Calculated properties

| compound | symmetry | system | observed | theory | remark | result |
|---|---|---|---|---|---|---|
| TiO2(B) | C2/m | - | band gap 3.0 eV (TiO2 (B), n-type) | MS-PBEl | - | calculated VBM–CBM gap 3.17 eV |
| WZr₂S₃Se₃ | P3m1 | - | - | LDA | doubtful: it includes the strain energy of another functional's geometry | E_f -1.10 eV atom⁻¹ |
| CaTe₃ | Aea2 | - | - | mTASK | - | harmonic mean of the directional hole effective masses 0.838 m0 |
| CuAuCdSnTe₄ | I4̄ | - | - | HSE06 | - | calculated smallest direct gap 0.349 eV; harmonic mean of the directional hole effective masses 0.094 m0 |
| NbRh₂Al | P4/mmm | at the lattice parameters of MoRh₂Al | - | PBEsol | - | in-plane ρ0 × λ (⊥ c) 7.901 10⁻¹⁶ Ω m²; ρλ along the c-axis 8.173 10⁻¹⁶ Ω m² |
| PrSF | P4/nmm | - | - | PBEsol | - | wavenumber of the lowest-lying optical phonon at the Brillouin zone centre (negative if imaginary) 87.45 cm⁻¹ |
| ordered InP₀.₇₅As₀.₂₅ | Pmm2 | - | - | LAK | - | calculated smallest direct gap 1.258 eV |
| RuIr | P-6m2 | - | - | PET-OMat-S (machine-learned potential) | - | volume 14.1 Å³ per atom |
| HgInGaTe₄ | I4̄ | - | - | r²SCAN | - | volume 34.2 Å³ per atom |
| CoPd₃ | P4/mmm | (001)-plane biaxial strain: +2% | unstrained CoPd3 (alloy, Fm-3m): saturation moment per atom 0.85 μB (magnetic induction) | PBEsol+SOC | - | net magnetization 0.74 μ_B/atom |
| HfTiN2Br2 | P2/m | - | - | r²SCAN+D3(BJ) | - | D_calc 6.648 g cm⁻³; mean nearest-neighbor separation 2.281 Å; lattice parameter a 6.087 Å; unit-cell parameter b 3.520 Å; c-axis length 9.869 Å; lattice angle β of the conventional cell 101.9 deg |
| In₂Al₄N₃As₃ | P3m1 | - | - | HSE06 | - | elastic stiffness c33 211.4 GPa; elastic stiffness c44 34.41 GPa; Poisson's ratio (Voigt–Reuss–Hill average) 0.331; longitudinal sound velocity vl (polycrystalline) 5.606 km s⁻¹; speed of sound (shear waves, polycrystal) 2.816 km s⁻¹; ΘD (elastic) 360.7 K |
| Zr₈Pt₂AgAu | I4/mmm | (100)-plane biaxial strain: -2.4% | - | MACE-MPA-0 (machine-learned potential) | - | energy relative to the unstrained structure 14.65 meV/atom; mean in-plane stress (negative in compression) -5.111 GPa |
| AlBP2 | P3m1 | +1.5% uniaxial strain along [1-100], other dimensions held | - | MS1 | - | energy relative to the unstrained structure 2.261 meV/atom; uniaxial stress (tension positive) 3.052 GPa |
| CN | Pnnm | - | - | r²SCAN+D3(BJ) | - | total (electronic + ionic) dielectric constant 6.5 |
| Ba₂GaSbO₆ | Fm3̄m | - | - | PET-OMAD-S (machine-learned potential) | without LO-TO splitting | top zone-centre optical mode 692 cm⁻¹ |